Computed values

Crystal  Symmetry  Case  experiment  Method  Remark  Result
ScInN2  Pmmn  at 4 GPa  -  HLE17  -  theoretical minimum direct band gap 2.202 eV
chalcopyrite MgGeSb2  -  at 1.5 GPa  -  Hartree-Fock+SOC  -  volume 32 Å³/atom
Ti5VC3  P31m  -  -  SG4  -  density of electronic states g(E) within roughly 0.2 eV on either side of the Fermi level 1.019 states/eV per atom
KCdI2Br  P4/mmm  -  -  SCAN+rVV10  -  theoretical minimum direct band gap 0.934 eV
Sr3Mn2O8  R-3m, no. 166  -  -  HSE06  -  theoretical bandgap energy 3.4 eV
BaSr3H6Br2  Cm, no. 8  -  -  WC  doubtful: it includes the strain energy of another functional's geometry  mixing energy relative to Ba2H3Br and Sr2H3Br in the P-3m1 structure 6.342 meV per atom
Cu3Au-type VPt3  -  +1% uniaxial strain along [111]  -  MEAM (force field)  -  lowest ω_opt(Γ) (< 0 if imaginary) 123.1 cm-1
Ba3SrNb2O9  P-3m1, no. 164  -  -  SCAN0  -  theoretical minimum direct band gap 5.672 eV
Ca2ZrTiN4  P4mm, no. 99  -  -  r²SCAN  -  heat of formation -1.6 eV/atom
SnHfSi2O8  C2/m, no. 12  -  -  r²SCAN  -  lowest ω_opt(Γ) (< 0 if imaginary) 96.12 cm-1; average lattice thermal conductivity at 300 K 12.48 W/mK; average lattice thermal conductivity of the isotopically pure crystal at 300 K 12.63 W/mK
Mg2ZnCdPt2O8  Imm2, no. 44  +1% uniaxial strain along [010]  -  r²SCAN  -  static εr 10
Ni2Cu2Al  I4/mmm  -  -  WC  -  density of electronic states g(E) within roughly 0.2 eV on either side of the Fermi level 0.432 states/eV per atom
LaLuCu2O2Te2  P4mm, no. 99  -  -  MACE-MPA-0 (machine-learned potential)  -  volume 20 Å³/atom
AlBAs2  P-4m2, no. 115  +0.75% biaxial strain in the (001) plane  -  PBEsol+D3(BJ)  -  theoretical minimum direct band gap 0.342 eV
L12 Mn3Pt  Pm-3m, no. 221  +1.2% uniaxial strain along [110]  unstrained Mn3Pt (Pm-3m): volume 14.08 Å³/atom (diffraction)  r²SCAN  -  volume 15 Å³/atom
BaMgAlSn2  I-4m2, no. 119  -  -  PBEsol  without LO-TO splitting  highest phonon wavenumber at q = 0 (without LO–TO splitting) 238 cm-1